Computed values

| Crystal | Space group | System | Theory | Remark | Result | measured |
|---|---|---|---|---|---|---|
| tetragonal Cr2Mn3Al | P4/mmm, tetragonal | - | MACE-MPA-0 (machine-learned potential) | - | lowest optical phonon at the zone centre (negative if imaginary) 121.6 cm⁻¹ | - |
| tetragonal Sr4SbBiO | I4mm, tetragonal | - | SevenNet-0 (machine-learned potential) | - | lowest optical phonon at the zone centre (negative if imaginary) 36.30 cm⁻¹ | - |
| cubic Ba2CaH6 | Fm-3m, cubic | - | PBEsol | without LO-TO splitting | top optical phonon 1164 cm-1 | - |
| orthorhombic lead tetroxide | Pbam, orthorhombic | -1.5% biaxial strain in the (100) plane | M06-SX | - | computed smallest direct gap 2.603 eV | - |
| Ag4Al | Immm | - | PBEsol | - | volume 16.3 Å³/atom | - |
| hexagonal germanium carbide | P-6m2, hexagonal | -3% biaxial strain in the (0001) plane, other dimensions held | PBEsol | without LO-TO splitting | top optical phonon 977 cm-1 | - |
| monoclinic CaIn2Sb | C2/m, monoclinic | - | LDA | - | density of states within about 0.4 eV of the Fermi level 0.423 states/eV per atom | - |
| orthorhombic AgAl5 | Pmmm, orthorhombic | - | HSE06 | doubtful: it includes the strain energy of another functional's geometry | energy of formation 0.01 eV/atom | - |
| cubic zirconium trialuminide | - | - | r²SCAN+rVV10 | - | volume 16.9 Å³/atom | ZrAl3 (I4/mmm): volume 17.28 Å³/atom (diffraction) |
| orthorhombic Sc4Ag4Al3Ga | Imm2, orthorhombic | - | optPBE-vdW | - | volume 19.1 Å³/atom | - |
| rhombohedral Mg3MoO6 | R3, rhombohedral | - | AM05 | - | mean electronic relative permittivity 4.574; long-wavelength refractive index (mean over directions) 2.139; birefringence (extraordinary less ordinary index) -0.024 | - |
| Lu2Mg | P63/mmc | - | SG4 | - | density of states within about 0.2 eV of the Fermi level 1.184 states/eV per atom | - |
| trigonal MgCd4ZnS6 | P3m1, trigonal | - | PET-MAD-S 1.6 (machine-learned potential) | - | lowest optical phonon at the zone centre (negative if imaginary) 27.54 cm⁻¹; mean lattice thermal conductivity at 300 K 7.335 W/(m K); lattice thermal conductivity across the c axis at 300 K 7.771 W/(m K); lattice thermal conductivity along the c axis at 300 K 6.463 W/(m K); mean lattice thermal conductivity at 300 K with a single isotope of each element 7.585 W/(m K) | - |
| rhombohedral chromium silicon tritelluride | R-3, rhombohedral | - | HSE06+D3(BJ) | - | largest spin moment on one atom 3.360 μB | ordered moment 2.86 μB (layered rhombohedral, single crystal, for Cr, 2 K, dc magnetization) |
| monoclinic Sr2YLuAg2Se6 | Cm, monoclinic | - | HISS+SOC | - | computed band gap 1.78 eV | - |
| tetragonal MgLaSn | I4/mmm, tetragonal | - | MS-PBEl | doubtful: it includes the strain energy of another functional's geometry | energy of formation -0.68 eV/atom | - |
| tetragonal CdNi2AuN | P4/mmm, tetragonal | - | PBEsol | - | bulk modulus 163 GPa | - |
| tetragonal TaRhPt2 | P4/mmm, tetragonal | - | PBEsol+DMFT | - | computed band gap 0.00 eV | - |
| tetragonal BaMn2Sn2 | I4/mmm, tetragonal | +0.75% shear strain between [100] and [001] | MACE-MPA-0 (machine-learned potential) | - | energy relative to the unstrained cell 0.082 meV/atom; shear stress 0.122 GPa | - |
| monoclinic Ta5Si | P2/m, monoclinic | - | PET-OMat-S (machine-learned potential) | doubtful | highest zone-centre vibration of the computed cell 308.8 cm⁻¹ | - |
| CsRbHgO2 | I4mm | - | r2SCAN | - | energy of formation -1.15 eV/atom | - |
| trigonal Sc2HfAu2 | P-3m1, trigonal | - | PET-MAD-S 1.6 (machine-learned potential) | - | volume 21.9 Å³/atom | - |
| hexagonal CaCo3SnGe | P-6m2, hexagonal | - | PET-OMat-S (machine-learned potential) | - | bulk modulus 108 GPa | - |
| Hg3NBr3 | Pm | - | HSE06 | - | density 7.293 g/cm³; mean distance to the nearest neighbour 2.388 Å; lattice constant a 6.834 Å; lattice constant b 4.066 Å; lattice constant c 7.013 Å; β of the conventional cell 91.56 ° | - |